{"compound": "NiAl2O4", "space_group": "Fd-3m", "method": "GGA-PBEsol", "remark": "doubtful: the cells may differ in a second way, such as a distortion that only some of them made, so their differences needn't come from the stated change", "density of states within about 0.4 eV of the Fermi energy [states/eV per atom]": 0.431}
{"compound": "Au7AgIn2Sb2", "space_group": "C2/m", "system": "Bi incorporated on the Sb sublattice, 1-in-4 replacement", "method": "GGA-PBEsol", "density of states within about 0.4 eV of the Fermi energy [states/eV per atom]": 0.397}
{"compound": "Pd2Au16In9", "space_group": "Cm", "system": "distant pair", "method": "r2SCAN+SOC", "density of states within about 0.4 eV of the Fermi energy [states/eV per atom]": 0.315}
{"compound": "Pt3ZrTeSe7", "space_group": "P3m1", "system": "neutral Pt-site vacancy (site 3 of 3), 36-atom supercell", "method": "r2SCAN+D3(BJ)", "density of states within about 0.4 eV of the Fermi energy [states/eV per atom]": 0.220}
{"compound": "Sc3Ir2Ni", "space_group": "P-3m1", "system": "Pd substituting for Ir (site 2 of 3), 1 in 12", "method": "OFR2", "density of states within about 0.4 eV of the Fermi energy [states/eV per atom]": 0.507}
{"compound": "Y5HfP6", "space_group": "C2/m", "system": "S incorporated on the P sublattice (site 1 of 2), 1-in-18 replacement", "method": "r2SCAN+SOC", "remark": "doubtful: the average over energy may be far from the value at the Fermi level itself, and can even change the other way", "density of states within about 0.4 eV of the Fermi energy [states/eV per atom]": 0.195}
{"compound": "Zr2TiMo3N6", "space_group": "P312", "system": "neutral N vacancy, 36-atom cell", "method": "r2SCAN meta-GGA", "remark": "doubtful: the cells may differ in a second way, such as a distortion that only some of them made, so their differences needn't come from the stated change", "density of states within about 0.4 eV of the Fermi energy [states/eV per atom]": 0.332}
{"compound": "L10 NbIr", "system": "Y incorporated on the Nb sublattice, 1-in-16 replacement", "method": "vdW-DF3-opt1", "density of states within about 0.4 eV of the Fermi energy [states/eV per atom]": 0.832}
{"compound": "La3ScZn4", "space_group": "P4/mmm", "method": "OFR2", "density of states within about 0.4 eV of the Fermi energy [states/eV per atom]": 1.008}
{"compound": "Ni3N", "space_group": "P6322", "system": "neutral N self-interstitial, 24-atom supercell", "method": "r2SCAN meta-GGA", "density of states within about 0.4 eV of the Fermi energy [states/eV per atom]": 0.549}
{"compound": "Heusler NbCo2Al", "method": "DFT-LDA", "density of states within about 0.4 eV of the Fermi energy [states/eV per atom]": 0.752, "electron spin polarization in an energy window around E_F [%]": -3.80, "highest spin moment of any atom [μ_B]": 0.858, "experimental value": "ordered moment = 0.67 μB (for Co)"}
{"compound": "TaW4N5", "space_group": "Cm", "system": "neutral O interstitial, 30-atom cell", "method": "r2SCAN meta-GGA", "density of states within about 0.4 eV of the Fermi energy [states/eV per atom]": 0.365}